DFT results

PBEsol+D3(BJ) predicts that Rb3BrI2 [P-3m1] has a CBM effective mass of 0.33 m0.
DFT (PBEsol) predicts that Hf2Au3 [P4/nmm] (lattice fixed to that of Ti2Au3) has a lowest Γ-point phonon frequency excluding acoustic modes (imaginary reported as negative) of 53.80 cm-1.
r2SCAN meta-GGA predicts that HgCdSe2 [Pmc21] has a mean atomic volume of 29 A^3/atom.
DFT (PBEsol) predicts that GaBNP [P3m1] (at 4 GPa) has a mean atomic volume of 11 A^3/atom.
HSE06 hybrid DFT gives Y2ScInN4 [P4/mmm] (-1.5% biaxial strain in the (001) plane) a mean atomic volume of 13 A^3/atom.
PET-OMat-S (machine-learned potential) predicts that Rh2Fe3 [I4/mmm] has a lowest Γ-point phonon frequency excluding acoustic modes (imaginary reported as negative) of 119.7 cm-1.
HSE06 hybrid DFT predicts that MgScZr [P3m1] has a theoretical electronic band gap of 0.0 eV.
HSE03 gives BeCu2Cl4 [I-42m] (external pressure of 8 GPa) (remark: without LO-TO splitting) a maximum zone-center phonon frequency (no LO-TO splitting) of 597 cm-1.
WC predicts that Ti3InN [Pmmm] (lattice fixed to that of Zr3InN) has a theoretical electronic band gap of 0.0 eV.
HSE06 hybrid DFT predicts that V4MoAl [P4/mmm] (remark: without LO-TO splitting) has a maximum zone-center phonon frequency (no LO-TO splitting) of 349 cm-1.
DFT (PBEsol) gives ordered Ba0.5Ca0.5AgZn [P-3m1] (remark: without LO-TO splitting) a maximum zone-center phonon frequency (no LO-TO splitting) of 188 cm-1.
r2SCAN+D3(BJ) gives InAl2Te3 [C2/m] a CBM effective mass of 0.41 m0.
DFT (PBEsol) predicts that ScZn3 [P63/mmc] (on the lattice of TiZn3) has a ρ_ab (phonon-limited, 300 K) of 17.32 micro-ohm cm, a phonon-limited resistivity along the c axis at 300 K of 16.99 micro-ohm cm, an electron-phonon coupling strength λ of 0.322 and an electronic mean free path at T = 300 K of 7.556 nm.
PET-MAD-S 1.6 (machine-learned potential) predicts that Te3SeO8 [C2] has a mean atomic volume of 15 A^3/atom. Measurements on Te3SeO8 (P-1) find a volume of 14.64 Å³/atom (diffraction).
HISS+SOC predicts that TaZr2 [Cmmm] has an average DOS within approximately ±0.2 eV of the Fermi level of 1.463 states/eV per atom.
r2SCAN meta-GGA gives wurtzite GaP [P63mc] (+3.6% biaxial strain in the (10-10) plane) a mean atomic volume of 21 A^3/atom. Experiment gives unstrained GaP (F-43m) a volume of 20.24 Å³/atom (diffraction).
HISS predicts that PtTeCl2 [P-1] has a theoretical electronic band gap of 1.9 eV.
DFT (PBEsol) gives Sr2ScNbO6 [C2/m] ([001]–[010] shear strain: +1.2%) a lowest Γ-point phonon frequency excluding acoustic modes (imaginary reported as negative) of 66.36 cm-1, an average high-frequency dielectric constant of 4.979 and a static refractive index n(0) averaged over directions of 2.231.
r2SCAN meta-GGA predicts that Na2CaGeCl6 [R3] (-2.25% biaxial strain in the (0001) plane) has an E_strain of 3.112 meV/atom and an average in-plane stress (tensile positive) of -0.871 GPa.
G0W0+BSE gives Cs2LiAlCl6 [Fm-3m] (external pressure of 1.5 GPa) a lowest direct exciton binding energy of 0.802 eV and a refractive index n at 589 nm with electron-hole interaction of 1.788.
DFT (PBEsol) predicts that KAgRbIrH6 [F-43m] has a lowest Γ-point phonon frequency excluding acoustic modes (imaginary reported as negative) of -421.9 cm-1, an average high-frequency dielectric constant of 4.967, a static refractive index n(0) averaged over directions of 2.229 and a Δn (n_e − n_o) of 0.000.
DFT (PBEsol) predicts that CsLiPbF6 [P312] has a bulk modulus B_0 of 23 GPa.
r2SCAN meta-GGA gives AlBN2 [P-4m2] a mean atomic volume of 8 A^3/atom.
rVV10 gives TiWSe2Te2 [P-6m2] (on the lattice of NbWSe2Te2) a theoretical electronic band gap of 0.0 eV.
DFT (PBEsol) predicts that K2Li2TiTe4 [C222] (remark: without LO-TO splitting) has a maximum zone-center phonon frequency (no LO-TO splitting) of 387 cm-1.
DFT (PBEsol) gives ordered Zr0.5Hf0.5NbN2 [P3m1] an average DOS within approximately ±0.2 eV of the Fermi level of 0.311 states/eV per atom, a G_Hill of 169.0 GPa, a Young's modulus (Voigt–Reuss–Hill average) of 427.4 GPa, a C11 of 544.3 GPa, a C12 of 168.5 GPa and a C13 of 181.2 GPa.
r2SCAN meta-GGA predicts that Cs2RbTlCl4 [I4/mmm] has a mean atomic volume of 39 A^3/atom.
DFT (PBEsol) gives PdNi4Zn5 [P4/mmm] a mean atomic volume of 12 A^3/atom.
rVV10 gives BiIn2SbTe6 [Pm] (+3% (001) biaxial strain, out-of-plane dimension fixed) (remark: doubtful: two programs disagree under rVV10) an E_strain of 14.68 meV/atom.
r2SCAN meta-GGA predicts that KNO2 [Amm2] has a ρ_calc of 2.267 g/cm^3, an average nearest-neighbor distance ⟨d_NN⟩ of 1.656 Å, a lattice constant a of 3.379 Å, a length of lattice vector b of 6.450 Å, a length of lattice vector c of 5.721 Å and a ⟨d_NN⟩ (K site, 10-fold coordination) of 2.976 Å. Experiment gives KNO2 (monoclinic, Cm) a density of 1.915 g/cm³.
r2SCAN meta-GGA predicts that KAgAcScSe4 [P2/m] (remark: doubtful: the cell and its end members may not have kept one structure) has a mixing energy relative to K2AcScSe4 and Ag2AcScSe4 in the P2/m structure of -0.681 meV/atom.
SevenNet-0 (machine-learned potential) predicts that Hf4ZnGaC2 [P-6m2] has a mean atomic volume of 17 A^3/atom.